DFT results

At the r²SCAN level, Heusler compound CrRu$_2$Si shows a mean atoms-in-molecules (AIM) charge on Ru of -0.72 e, a mean atoms-in-molecules (AIM) charge on Cr of 0.97 e and a mean atoms-in-molecules (AIM) charge on Si of 0.46 e.
At the r²SCAN level, TbNi3Ga2 in P6/mmm shows a plasma energy ħω_p of 4.02 eV, a root mean square (RMS) electron velocity on the Fermi surface of 4.37 ×10⁵ m/s, a ρ·λ of 14.9 ×10⁻¹⁶ Ω m², a smallest principal plasma frequency of 2.14 eV, a largest intraband plasma frequency of 6.26 eV and an electrical resistivity times electron mean free path (ρ·λ) for transport along the best axis of 6.56 ×10⁻¹⁶ Ω m².
At the r²SCAN+rVV10 shifted to the HSE06 gap level, P$_2$S$_7$ in P$\bar{1}$ shows an absorption threshold for vertical transitions at α = 1 μm⁻¹ of 2.84 eV, a computed energy difference ΔE (absorption onset minus band gap) of 0.11 eV, an absorption threshold for vertical transitions at α = 10 μm⁻¹ of 3.27 eV, a direct-transition absorption coefficient α(589 nm) of 0.00 per μm and an ideal solar conversion efficiency of a 0.5 micron thick PV cell without phonon-assisted absorption of 5.9 %.
At the r²SCAN level, the Sr-Y-Pd compound SrY$_4$Pd$_5$ in P4/mmm shows a per-atom electron population of the occupied Y(4d) states of 2.0, an occupied Y 4d band centre relative to E$_F$ of -2.47 eV, a per-atom electron population of the occupied Pd(4d) states of 9.3 and an occupied Pd 4d band centre relative to E$_F$ of -3.31 eV.
According to r²SCAN, Gd3Au7Sn3 in P63/m has a volume per atom of 21.6 Å3/atom. When it is measured, the volume is 21.01 Å³/atom (296 K, diffraction).
According to r²SCAN, the Ti-In compound Ti$_4$In$_3$ in P6/mmm has an enthalpy of formation of -0.08 eV atom⁻¹.
According to r²SCAN, KTlO2 in R-3m has a B/G ratio of 2.60, a v$_l$ of 4.21 km/s, a speed of sound (transverse waves) of 2.12 km/s, a Debye velocity of 2.38 km/s, a Θ$_D$ of 283 K and a minimum lattice thermal conductivity of 0.75 W/m-K.
At the r²SCAN+rVV10 level, Ba3O2Br in P21/m shows a shortest Ba–O bond length of 2.46 Å and a shortest Ba–Br bond length of 3.39 Å.
According to r²SCAN, Ti2CoNiRh2Al2 in P-4m2 has a ρ × λ (worst axis) of 14.1 ×10⁻¹⁶ Ω m².
At the r²SCAN level, the strontium ruthenium oxide SrRuO$_4$ in I4$_1$/amd shows a shortest Ru–O bond length of 1.77 Å and a shortest Sr–O bond length of 2.53 Å.
At the r²SCAN level, the erbium indium nitride Er$_3$InN in Pm$\bar{3}$m shows an interband part of Im ε(ω) at a photon energy of 0.5 eV of 0.00, an interband part of Im ε(ω) at a photon energy of 0.75 eV of 0.00, an interband part of Im ε(ω) at a photon energy of 1 eV of 0.00, an interband part of Im ε(ω) at a photon energy of 1.25 eV of 4.1, an interband part of Im ε(ω) at a photon energy of 1.5 eV of 14 and an interband part of Im ε(ω) at a photon energy of 2 eV of 26.
At the r²SCAN level, the strontium chromium oxide Sr$_2$CrO$_5$ in C2/m shows a m$_e$* at 3° from c of 8.3 mₑ, a b-axis electron effective mass of 10 mₑ and an electron eff. mass (3° off the (100) normal) of 21 mₑ.
At the r²SCAN level, the Sr-Rh-Sn-Bi compound SrRh$_2$SnBi in P4/nmm shows a DOS at the Fermi level (SOC included) of 0.66 per eV per atom.
According to r²SCAN, PuGeON in Pmmn has a Pu-projected spin moment magnitude from a calculation with spin-orbit coupling of 3.99 μB and a total spin magnetic moment with spin-orbit coupling of 4.82 μB per formula unit.
According to r²SCAN+U, VO2 in Pnma has a magnetic ordering (Curie) temperature of 161 K, a molecular-field ordering temperature of 251 K, a T$_{CW}$ of 251 K, a bandwidth of the spin-wave dispersion of 240 meV, a spin wave stiffness D of 216 meV Å² and an exchange stiffness of 1.9 pJ/m. When VO2 (rutile, P42/mnm) is measured, the Curie-Weiss temperature is -720 K (magnetic susceptibility).
At the r²SCAN level, lanthanum copper oxysulfide in P4/nmm shows an electron band mass of 0.65 mₑ.
At the r²SCAN+rVV10 level, Cs(O2)4 in Immm shows a magnetic moment per atom of 0.00 μB per atom.
According to r²SCAN+U+rVV10, K3Cu2PuCl9 in C2/m has a per-atom electron population of the occupied K(3p) states of 6.0, an occupied K 3p band centre relative to E$_F$ of -13.54 eV, a per-atom electron population of the occupied Cu(3d) states of 9.7, an occupied Cu 3d band centre relative to E$_F$ of -2.38 eV, a per-atom electron population of the occupied Pu(6d) states of 2.1 and a per-atom electron population of the occupied Pu(5f) states of 5.1.
At the r²SCAN+rVV10 level, Ge3AsTe6 in P21/m shows a 44 component of the elastic stiffness tensor in Voigt notation of 11.0 GPa, a 55 component of the elastic stiffness tensor in Voigt notation of 20.7 GPa, a 66 component of the elastic stiffness tensor in Voigt notation of 23.3 GPa, a 15 component of the elastic stiffness tensor in Voigt notation of 8.4 GPa, a 25 component of the elastic stiffness tensor in Voigt notation of 7.8 GPa and a 35 component of the elastic stiffness tensor in Voigt notation of -2.8 GPa.
According to r²SCAN+rVV10, the potassium lanthanum protactinium sulfide K$_3$La$_2$PaS$_6$ in C2/m has a volume per atom of 27.7 Å3/atom.
According to r²SCAN, LaPt3As in I4mm has a free-carrier plasma energy without interband screening of 3.67 eV, a minimum principal-axis bare plasma energy ħω_p,min of 3.58 eV, a lowest plasmon excitation energy of 13.46 eV, a solar-weighted absorptance of an optically thick sample of 46 %, a luminous transmittance of a 10 nm thick film of 28 % and a hyperbolic spectral bandwidth Δ(ħω) of 0.00 eV.
At the r²SCAN level, Pt2ZrGa in P63/mmc shows a ρ × λ (worst axis) of 21.2 ×10⁻¹⁶ Ω m².
At the r²SCAN + SOC level, Sc2TeS2 in Immm shows a spin splitting ΔE$_{VB}$ of 0.00 meV, a spin-splitting coefficient α$_{VB}$ of 0.00 eV Å, a spin splitting Δ$_{CB}$ of 0.00 meV and a conduction-band spin-splitting constant α of 0.00 eV Å.
At the r²SCAN+rVV10 level, the potassium lead tin bromide KPbSnBr$_6$ in P$\bar{3}$1c shows a Sn-projected spin moment magnitude from a calculation with spin-orbit coupling of 0.25 μB and a total spin magnetic moment with spin-orbit coupling of 0.99 μB per formula unit.